Calculated properties

* orthorhombic germanium monosulfide, +1% uniaxial strain along [001]: GLLB-SC hole conductivity effective mass (directional harmonic mean) 0.547 m0 [experimental value: unstrained GeS (orthorhombic layered, Pnma): hole mass = 2.44 m_e (along c, 77 K, ARPES)]
* zirconium nitride chloride, nanosheet, +0.75% uniaxial strain in its plane, at right angles to a shortest lattice vector: GLLB-SC calculated direct gap E_g,dir 3.704 eV
* In₂Ga₂NAs₃ (R3m): PET-OMat-S (machine-learned potential) (remark: without LO-TO splitting) ω_max(Γ) 539 cm^-1
* WMoN₃F₃ (Cm): rev-vdW-DF2 average volume per atom 15.6 Å3/atom